Calculated properties

Calculations on AlGaO₃ (R32) with optB88-vdW yield a computed largest energy gap near the Fermi level of 4.073 eV and a computed gap between the highest occupied and lowest unoccupied levels of 4.073 eV. When AlGaO3 (alloy, R-3c) is measured, the band gap is 6.45 eV (film, XPS energy-loss onset).
Calculations on a neutral missing Mg atom (VMg) (site 2 of 2) in ordered MgGe₀.₅Si₀.₅N₂ (I4̄) (simulation box of 40 atoms) with r²SCAN yield a computed largest energy gap near the Fermi level of 2.962 eV and a computed gap between the highest occupied and lowest unoccupied levels of 0.000 eV.
With PBEsol, we obtain for chalcopyrite SnMgP₂ a computed largest energy gap near the Fermi level of 1.332 eV and a computed gap between the highest occupied and lowest unoccupied levels of 1.332 eV.
Calculations on Ag replacing Na (AgNa) in rock-salt NaF (Fm3̄m) (site fraction 1/16) with PBE yield a computed largest energy gap near the Fermi level of 3.183 eV and a computed gap between the highest occupied and lowest unoccupied levels of 3.183 eV. Experimentally, undoped NaF (Fm-3m) has a band gap of 11.5 eV.
Calculations on ordered In₀.₅Ga₀.₅P₀.₅As₀.₅ (Cm) with HSE06 yield a computed largest energy gap near the Fermi level of 1.315 eV and a computed gap between the highest occupied and lowest unoccupied levels of 1.315 eV.
Calculations on ordered W₀.₂₅Mo₀.₇₅S₀.₇₅Se₁.₂₅ (P3m1) with HSE06@PBE yield a computed largest energy gap near the Fermi level of 0.832 eV and a computed gap between the highest occupied and lowest unoccupied levels of 0.832 eV.
With HSE06@PBE, we obtain for ordered Ge₀.₅Si₀.₅O₂ (P2₁) a computed largest energy gap near the Fermi level of 6.104 eV and a computed gap between the highest occupied and lowest unoccupied levels of 6.104 eV.
Calculations on a neutral S interstitial (Sᵢ) in ordered PbS₀.₅Se₀.₅ (R3̄m) (simulation box of 28 atoms) with HSEsol yield a computed largest energy gap near the Fermi level of 0.574 eV and a computed gap between the highest occupied and lowest unoccupied levels of 0.574 eV. Experimentally, undoped PbS0.5Se0.5 (alloy, Fm-3m) has a band gap of 0.33 eV (300 K).
Calculations on Al₂CS (P3m1) with PBE+D3 yield a computed largest energy gap near the Fermi level of 1.738 eV and a computed gap between the highest occupied and lowest unoccupied levels of 1.738 eV.
With HSE06@PBE, we obtain for a neutral missing Se atom (VSe) (site 6 of 6) in ordered W₀.₅Mo₀.₅Se₁.₅Te₀.₅ (P3m1) (simulation box of 36 atoms) a computed largest energy gap near the Fermi level of 0.825 eV and a computed gap between the highest occupied and lowest unoccupied levels of 0.825 eV.
With HSE06, we obtain for I substituting for S in MgCo2S4 (Fd-3m) (1 in 16) a computed largest energy gap near the Fermi level of 0.447 eV and a largest local magnetic moment (spin contribution) of 0.490 Bohr magnetons.
Calculations on a neutral missing Te atom (VTe) in hexagonal ZnTe (P6₃mc) (simulation box of 36 atoms) with HSE06@PBE yield a computed largest energy gap near the Fermi level of 2.083 eV and a computed gap between the highest occupied and lowest unoccupied levels of 2.083 eV. Experimentally, ZnTe (P63mc) has a band gap of 2.3 eV (nanostructure, micro-photoluminescence of single nanowires at room temperature).
With PBE, we obtain for Sb replacing Mg (SbMg) (site 2 of 2) in Zn₂MgO₃ (P3m1) (site fraction 1/6) a computed largest energy gap near the Fermi level of 1.087 eV and a computed gap between the highest occupied and lowest unoccupied levels of 0.000 eV. As measured, Zn2MgO3 (alloy, P63mc) has a band gap of 3.99 eV (film, optical transmission).
With PBEsol, we obtain for ordered Cu₂Cd₀.₅Zn₀.₅SnS₄ (P4̄2m) a computed largest energy gap near the Fermi level of 0.205 eV and a computed gap between the highest occupied and lowest unoccupied levels of 0.000 eV.
Calculations on S substituting for N (site 5 of 6) in Ga2AlN3 (Cm) (16.7% S) with RPBE yield a computed largest energy gap near the Fermi level of 1.629 eV and a computed gap between the highest occupied and lowest unoccupied levels of 0.000 eV. Experiment gives Ga2AlN3 (alloy, P63mc) a band gap of 4.09 eV (film, photoluminescence peak).
Calculations on elpasolite ScNaCs₂Cl₆ with HSE03 yield a computed largest energy gap near the Fermi level of 5.343 eV and a computed gap between the highest occupied and lowest unoccupied levels of 5.343 eV.
With HSE06@PBE, we obtain for neutral antisite Se on the S sublattice (SeS) in ordered AlTe₀.₂₅Se₀.₅S₀.₂₅ (P3m1) (simulation box of 32 atoms) a computed largest energy gap near the Fermi level of 1.190 eV and a computed gap between the highest occupied and lowest unoccupied levels of 1.190 eV.
Calculations on a neutral missing Ge atom (VGe) (site 3 of 3) in ordered Ge₁.₅Si₁.₅N₄ (Pm) (simulation box of 28 atoms) with HSE06 yield a computed largest energy gap near the Fermi level of 1.838 eV, a computed gap between the highest occupied and lowest unoccupied levels of 1.032 eV, a total spin magnetic moment of the cell of 4 Bohr magnetons and a largest local magnetic moment (spin contribution) of 0.620 Bohr magnetons.
Calculations on Ga3AlAs3Sb (P3m1) with LAK yield a computed largest energy gap near the Fermi level of 0.335 eV and a computed gap between the highest occupied and lowest unoccupied levels of 0.335 eV.
With PBEsol, we obtain for a neutral missing N atom (VN) (next to 3 Ge and 1 Si) in ordered Ge₂.₅Si₀.₅N₄ (R3̄m) (simulation box of 28 atoms) a computed largest energy gap near the Fermi level of 0.995 eV and a computed gap between the highest occupied and lowest unoccupied levels of 0.000 eV.
With PBE, we obtain for a sheet of Sb4S3Te3 a computed largest energy gap near the Fermi level of 0.572 eV and a computed gap between the highest occupied and lowest unoccupied levels of 0.572 eV.
With PBEsol, we obtain for AlGa₂P₂As (P3m1) a computed largest energy gap near the Fermi level of 1.381 eV and a computed gap between the highest occupied and lowest unoccupied levels of 1.381 eV.
With HSE06, we obtain for Bi replacing Ge (BiGe) in rutile GeO₂ (P4₂/mnm) (site fraction 1/8) (remark: doubtful) a computed largest energy gap near the Fermi level of 1.349 eV, a total spin magnetic moment of the cell of 0.000 Bohr magnetons and a largest local magnetic moment (spin contribution) of 0.000 Bohr magnetons. When undoped GeO2 (rutile, P42/mnm) is measured, the optical gap is 5.35 eV (direct-allowed transition).
Calculations on Sn substituting for Ge (next to 4 Ge) in SiGe (R-3m) (1 in 16) with PBE0@PBE yield a computed largest energy gap near the Fermi level of 1.450 eV and a computed gap between the highest occupied and lowest unoccupied levels of 1.450 eV. Measurements on Si0.5Ge0.5 (alloy, amorphous) find an optical gap of 1.43 eV (film, hydrogenated a-Si,Ge:H, about 50 at.% Ge, magnetron sputtered, Tauc plot).